Computed values

Task: estimate the DFT-r2SCAN result for HfCu$_2$P$_2$ (P-3m1, #164).
Answer: room-temperature resistivity 25.1 μΩ cm

Q: What does DFT-r2SCAN give for Sc$_2$B$_3$H (R-3m, #166)?
A: The room-temperature resistivity is 14.4 μΩ cm.

Task: estimate the DFT-r2SCAN result for Y2B2Cl (P63/mmc).
Answer: room-temperature resistivity 18.3 μΩ cm

Task: estimate the DFT-r2SCAN result for Au5Cd (P-62m).
Answer: room-temperature resistivity 5.6 μΩ cm

Task: estimate the DFT-PBEsol result for ZrCuSn (P63mc).
Answer: room-temperature resistivity 49.1 μΩ cm

Task: estimate the DFT-r2SCAN result for YbRu2P2 (I4/mmm).
Answer: room-temperature resistivity 11.3 μΩ cm

Task: estimate the DFT-r2SCAN result for L12 LaPd$_3$.
Answer: room-temperature resistivity 7.8 μΩ cm

Q: What does DFT-PBEsol give for antifluorite diberyllium boride?
A: The room-temperature resistivity is 4.8 μΩ cm.

Q: What does DFT-PBEsol give for TiBH (R-3m, #166)?
A: The room-temperature resistivity is 8.2 μΩ cm.

Measurements on TaAs (I41md) find a resistivity of 35 μΩ cm (single crystal, 300 K).
Q: What does DFT-r2SCAN give for tantalum arsenide (TaAs) (P-6m2, #187)?
A: The room-temperature resistivity is 23.3 μΩ cm.

Q: What does DFT-r2SCAN give for Zr5Sn3O (P63/mcm)?
A: The room-temperature resistivity is 77.1 μΩ cm.

Task: estimate the DFT-r2SCAN result for tetragonal GeP (I4mm).
Answer: room-temperature resistivity 6.4 μΩ cm